Simulation summary

Calculations on NbW3S8 (Cmcm, orthorhombic) with PBE+D3(BJ) yield an enthalpy of formation of -1.01 eV per atom.

Calculations on LiAg2Al (P4/mmm, tetragonal) ((001)-plane biaxial strain: +1.5%) with WC yield an electronic DOS in a window of about ±0.2 eV centered on the Fermi energy of 0.258 states/eV per atom and a mean magnitude of the group velocity on the Fermi surface of 11.94 10⁵ m/s.

Calculations on La2PbSiO6 (I4/m, tetragonal) with PBE yield a me* of 1.18 m_0.

Calculations on Li2IrO3 (C2/m, monoclinic) (+1% axial strain in the [001] direction) with PBEsol yield a net magnetic moment μ of 0.17 Bohr magnetons per atom.

With PBE, we obtain for ZrHfN2 (P4/mmm, tetragonal) a V/N of 11.9 A^3/atom.

Calculations on LaBiAl2O6 (R32, rhombohedral) with LDA yield a me* of 0.31 m_0.

Calculations on AlB2N3 (Imm2, orthorhombic) with GW (G₀W₀@PBEsol) yield a theoretical energy gap of 4.51 eV.

Calculations on PtNi3Ge2Si2 (Pm, monoclinic) ((001)-plane biaxial strain: +0.75%) with PBEsol yield a theoretical energy gap of 0.00 eV.

With r2SCANh, we obtain for In4As3Sb (Pmm2) (remark: doubtful: it includes the strain energy of another functional's geometry) an energy difference ΔE with respect to the I-42m ordered configuration of 3.286 meV atom⁻¹.

Calculations on ScGeSbTe4 (Cmme, orthorhombic) with LDA yield a V/N of 29.1 A^3/atom.

Calculations on CoNiGeSi (P4mm, tetragonal) with WC (remark: doubtful) yield an electronic DOS in a window of about ±0.2 eV centered on the Fermi energy of 0.489 states/eV per atom.

Calculations on ZrCuPb (P63/mmc, hexagonal) ((0001)-plane biaxial strain: +1.2%) with PBE yield a lattice parameter a of 4.645 Å, a cell parameter along the c axis of 6.436 Å, a density ρ of 9.996 g/cc, an average distance from each atom to its closest neighbor of 2.830 Å, a distance from copper to the closest atom in its first coordination shell of 2.682 Å and a distance from copper to the furthest atom in its first coordination sphere of 2.682 Å.

Calculations on Pd3Ni5 (P2/m, monoclinic) with MEAM (force field) yield a wavenumber of the lowest-lying optical phonon at the Brillouin zone centre (negative if imaginary) of 77.79 cm-1.

With r2SCAN, we obtain for Ga3As2Sb (P3m1, trigonal) a lattice parameter a of 4.123 Å, a cell parameter along the c axis of 20.20 Å, a density ρ of 5.370 g/cc and an average distance from each atom to its closest neighbor of 2.491 Å.

Calculations on HfTiO4 (I-4m2, tetragonal) (+2.4% (001) biaxial strain, out-of-plane dimension fixed) with PBEsol (remark: without LO-TO splitting) yield a top zone-centre optical mode of 610 cm-1.

Calculations on wurtzite ZnS (P63mc) (-1% uniaxial strain along [11-20]) with SevenNet-0+D3(BJ) (machine-learned potential) yield a strain energy per atom of 0.500 meV atom⁻¹ and a uniaxial stress (+ tensile, − compressive) of -0.824 GPa.

With PBE, we obtain for TlRbSn2I6 (P4/mmm) an enthalpy of formation of -0.80 eV per atom.

Calculations on PdAuAg6 (P4/mmm, tetragonal) (-3% axial strain along [001] at fixed cross-section) with rVV10 yield an electronic DOS in a window of about ±0.2 eV centered on the Fermi energy of 0.231 states/eV per atom.

With PBE, we obtain for Li3SI (R3, rhombohedral) a θD from elastic constants of 282.2 K.

Calculations on LiCuAl2 (Fm-3m, cubic) (at the lattice parameters of LiPdAl2) with PBEsol yield a wavenumber of the lowest-lying optical phonon at the Brillouin zone centre (negative if imaginary) of 171.2 cm-1.

With PBEsol, we obtain for thortveitite-type Mg2As2O7 (remark: doubtful) a wavenumber of the lowest-lying optical phonon at the Brillouin zone centre (negative if imaginary) of -95.81 cm-1.

Calculations on TiSi3Ge4 (P-43m, cubic) with PET-OMat-S (machine-learned potential) yield a polycrystalline longitudinal elastic wave velocity vl of 5.024 km s⁻¹, a transverse wave speed cT in a polycrystalline solid of 2.532 km s⁻¹ and a θD from elastic constants of 296.6 K.

Calculations on 3R-NbSe2 ((0001)-plane biaxial strain: -3%) with PBE+D3(BJ) yield an out-of-plane strain ε⊥ for the (0001) orientation of 1.056 %.

Calculations on VMoO5 (I4mm, tetragonal) (at the lattice parameters of HfMoO5) with r2SCAN yield a theoretical energy gap of 0.00 eV. When unstrained VMoO5 (P4/n) is measured, the optical gap is 0.9 eV (direct allowed extrapolation, lower of two edges, photoacoustic spectroscopy).

With PBE+D3(BJ), we obtain for In4TeSe2S (P3m1, trigonal) an elastic constant C33 of 36.62 GPa, an elastic constant C44 of 9.06 GPa and a ν_VRH of 0.274.

With PET-OMat-S (machine-learned potential), we obtain for CdCrMnO4 (C2/c, monoclinic) ([100]–[010] shear strain: +1.8%) a strain energy per atom of 0.960 meV atom⁻¹ and a shear component of the stress tensor of 1.378 GPa.

Calculations on ScAlO3 (C2/m, monoclinic) with PBE yield a density ρ of 3.452 g/cc, an average distance from each atom to its closest neighbor of 1.841 Å, a lattice parameter a of 12.75 Å, a unit-cell parameter b of 3.139 Å, a cell parameter along the c axis of 5.892 Å and an interaxial angle β in the conventional cell of 101.8 deg. Experiment gives ScAlO3 (perovskite, Pnma) a density of 4.28 g/cm³.

With PET-OMat-S (machine-learned potential), we obtain for WTiSi2 (R-3m, rhombohedral) an enthalpy of formation of 0.00 eV per atom.

Calculations on Zn5S2Se3 (I-4m2, tetragonal) ((100)-plane biaxial strain: +1%) with Stillinger-Weber (force field) yield a V/N of 21.9 A^3/atom.

Calculations on BNbO4 (I41/amd) with PBEsol yield a V/N of 8.8 A^3/atom. In the lab, it shows a volume of 8.81 Å³/atom (diffraction).

Calculations on LaZn (Pm-3m, cubic) with PBEsol yield an electronic DOS in a window of about ±0.2 eV centered on the Fermi energy of 1.009 states/eV per atom, a mean magnitude of the group velocity on the Fermi surface of 4.269 10⁵ m/s, a Hill-averaged shear modulus GH of 26.84 GPa, a modulus of elasticity (Hill average) of 68.90 GPa, an elastic constant C11 of 73.35 GPa and an elastic constant C12 of 42.94 GPa.

Calculations on Ir2Pd4Ge2Si (Pm, monoclinic) with PBE yield a mean first-shell distance at the Ir site of 2.810 Å.